AM05 predicts that MgPd5 (space group Cmmm) has an average DOS within approximately ±0.2 eV of the Fermi level of 1.020 states/eV per atom. HSE06 predicts that intermetallic NbRu7 (space group Fmm2, no. 42) (remark: doubtful: it includes the strain energy of another functional's geometry) has a ΔEf of -0.12 eV/atom. r2SCAN gives Zn5S2Se2Te (space group Imm2, no. 44) a wavenumber of the lowest-lying optical phonon at the Brillouin zone centre (negative if imaginary) of 49.73 cm^-1, a directionally averaged lattice thermal conductivity κL at room temperature of 10.97 W/m·K and a lattice thermal conductivity (κxx + κyy + κzz)/3 at room temperature with one isotope per element of 11.39 W/m·K. rev-vdW-DF2 gives Heusler ScPd2Sn (space group Fm-3m) a ΔEf of -0.77 eV/atom. PBEsol predicts that copper mercury indium telluride (Cu3Hg2In3Te8) (space group P-4, no. 81) has a volume of 30.8 Å³ per atom. PBEsol gives intermetallic NbIr5Al4 (space group P4/mmm, no. 123) a ΔEf of -0.88 eV/atom. HSE06 predicts that calcium palladium aluminum silicide (CaPdAlSi2) (space group I-4m2, no. 119) ((100) plane strained biaxially by +1.2%) has an average DOS within approximately ±0.2 eV of the Fermi level of 0.176 states/eV per atom, an energy difference ΔE with respect to the unstrained lattice of 3.591 meV atom⁻¹ and an average in-plane normal stress (+ tensile, − compressive) of 2.598 GPa. PBEsol+D3(BJ) predicts that Sr2Sb2O7 (space group Imma, no. 74) ((001) plane strained biaxially by -2.4%) has a computed band-gap energy of 1.65 eV. As measured, Sr2Sb2O7 (Imma) has an optical gap of 4.3 eV (from a Tauc plot, at an unstated temperature, by diffuse reflectance, on a powder). r2SCAN predicts that Z-phase TaCrN (space group P4/nmm, no. 129) ((100) plane strained biaxially by +0.5%) has a c of 7.413 angstrom, a density of 12.31 g/cm^3, an average nearest-neighbor distance of 2.108 angstrom, a d_min(N–first shell) of 2.087 angstrom, a longest N–X distance (X = first-shell neighbor) of 2.330 angstrom and an out-of-plane strain ε⊥ for the (100) orientation of -0.333 %. r2SCAN predicts that scandium hafnium nitride (ScHf4N4) (space group I4/m, no. 87) has an a of 7.185 angstrom, a c of 4.496 angstrom, a density of 11.66 g/cm^3 and an average nearest-neighbor distance of 2.185 angstrom. optB88-vdW gives Zr3S2Se4 (space group P3m1, no. 156) a direction-averaged hole mass mh (harmonic mean) of 0.265 mₑ. PBEsol predicts that CsRbGeBr4 (space group I4mm, no. 107) has a bulk modulus B of 18 GPa. CHGNet 0.3.0 (machine-learned potential) predicts that zirconium nickel phosphide (ZrNi2P2) (space group I4/mmm, no. 139) ((100) plane strained biaxially by -0.5%) has an energy difference ΔE with respect to the unstrained lattice of 0.333 meV atom⁻¹ and an average in-plane normal stress (+ tensile, − compressive) of -0.768 GPa. PBEsol predicts that cesium potassium lithium chloride (CsKLi2Cl4) (space group Cmmm, no. 65) has a volume of 28.7 Å³ per atom. PBEsol predicts that intermetallic Co2Cu2Al (space group I4/mmm, no. 139) has a net magnetic moment μ of 0.26 μ_B/atom. LAK predicts that GeSiO4 (space group Cmmm, no. 65) has a volume of 8.7 Å³ per atom.